Computed values

At the r²SCAN+D3(BJ) level, BaSbSe$_{2}$F (P2$_{1}$/c, monoclinic) shows a V/N of 27.6 A^3/atom. As measured, BaSbSe2F (P-1) has a volume of 26.88 Å³/atom (293 K, diffraction).

According to DFT-PBEsol, CsHgGaF6 (P312) (+3% shear strain between [11-20] and [1-100]) has an average electron effective mass of 0.73 m_e.

At the r²SCAN+rVV10 level, Ti$_{2}$WMoCo$_{8}$ (P3m1, trigonal) (remark: doubtful) shows a net magnetization of 0.95 Bohr magnetons per atom.

At the HSE03 level, nickel trialuminide (P6$_{3}$/mmc, hexagonal) shows a V/N of 14.2 A^3/atom.